bismuth oxide [I4/mmm, tetragonal] by hybrid DFT (HSE06) → calculated E<sub>gap</sub> 0.5 eV [experiment: Bi2O3 (P21/c): band gap = 2.8 eV (approximate)]
WIr<sub>2</sub> [P2<sub>1</sub>/m, monoclinic] by DFT (LDA) → ΔH<sub>f</sub> -0.4 eV per atom
Rb<sub>2</sub>AgSbCl<sub>6</sub> [R-3, rhombohedral] by hybrid DFT (HSE06) → calculated smallest valence-to-conduction band separation at the same k-point 3.32 eV
NaHoCl4 [P-1] by r2SCAN+rVV10 → cell volume per atom 24 Å³ per atom
PbTi2SnO6 [C2/m] by r2SCAN+rVV10 → total magnetic moment per atom 0.0 μ_B/atom
zinc-blende HgSe [F-43m], compare: structure by PBEsol against the same structure → PBEsol energy above the lower-energy polymorph reported for this attempt -18 meV/atom
Cu/Rh(100) grown at 400 K with a flux of 0.03 ML s⁻¹ by VASP (PBE) → diffusion barrier on the terrace 0.561 eV, log₁₀ of the nucleation density in islands/cm² 11.96, bare area fraction of the seed at θ = 1 ML 8.87 %, atoms exchanged into the seed 0.0 %
NbRh2 [Pnma], (001) surface by DFT (PBE) → E<sub>vac</sub> − E<sub>F</sub> 4.0 eV
Pd3Bi2S2 [I213] by DFT (r2SCAN) → total magnetic moment per atom 0.0 μ_B/atom
(010)-oriented K<sub>4</sub>Li<sub>2</sub>BiSb surface [Amm2, orthorhombic] by r2SCAN+rVV10 → electron affinity at the semilocal level 1.26 eV, semi-local DFT ionization potential (IP) 2.50 eV
singly negative NV centre in zinc-blende SiC subjected to a lattice strain of (−1, −1, −1) percent by ΔSCF r2SCAN with Berry-phase dipoles → Stark-effect dipole Δp<sub>z</sub> 0.528 D
silicon containing 10^19.75 Ga atoms/cm³ and 10^16 P atoms/cm³, heat-treated at 600 °C following growth in a 10^−4 bar hydrogen ambient at 1200 °C by HSE (25% exact exchange in Si, 33% in Ge) defect energies with mass action (remark: in holes, at the solubility limit) → log10 doping limit (cm⁻³) 20.06
Mg<sub>15</sub>Os<sub>6</sub>Sb<sub>2</sub>H<sub>36</sub> [Pm, monoclinic] by hybrid DFT (HSE06) → calculated E<sub>gap</sub> 2.3 eV
MgWO<sub>3</sub> [P-1, triclinic] by DFT (r2SCAN) → G 91 GPa, modulus of elasticity 235 GPa
(311)-oriented ZrPtZn<sub>2</sub> surface [Fm-3m, cubic] by DFT (r2SCAN) → E<sub>vac</sub> − E<sub>F</sub> 4.1 eV
YRhO<sub>3</sub> [R-3c, rhombohedral] by hybrid DFT (HSE06) → calculated E<sub>gap</sub> 2.7 eV
Na<sub>2</sub>BaSrAs<sub>2</sub> [P4/nmm, tetragonal] by hybrid DFT (HSE06) → calculated smallest valence-to-conduction band separation at the same k-point 1.04 eV
(001)-oriented BaCaPt<sub>2</sub> surface [Pmmn, orthorhombic] by DFT (r2SCAN) → E<sub>vac</sub> − E<sub>F</sub> 1.9 eV
double perovskite Ba<sub>2</sub>MnMoO<sub>6</sub> by r2SCAN+U → site magnetic moment (max.) 4.22 μ_B, spontaneous magnetization 0.00 T, energy of the lowest non-ferromagnetic order relative to the ferromagnetic state -12 meV per magnetic atom [experiment: ordered moment = 3.87 μB (for Mn, in a non-collinear model, at 1.5 K, by neutron diffraction, on a powder)]
lithium metasilicate [C222<sub>1</sub>, orthorhombic] by DFT (PBEsol) → total magnetic moment per atom 0.0 μ_B/atom
Au<sub>2</sub>Th<sub>3</sub>Ba [P4/mmm, No. 123], (001) facet by DFT (r2SCAN) → E<sub>vac</sub> − E<sub>F</sub> 2.0 eV
Ra2ZnMoO6 [Fm-3m] by DFT (r2SCAN) → cell volume per atom 14 Å³ per atom
(0001)-oriented Ca<sub>2</sub>Pd<sub>3</sub>Ga surface [R-3m, rhombohedral] by DFT (r2SCAN) → surface energy per unit area 1.1 J/m²
Li<sub>4</sub>O(OH)<sub>2</sub> [C2/m, monoclinic] by DFT (r2SCAN) → cell volume per atom 8 Å³ per atom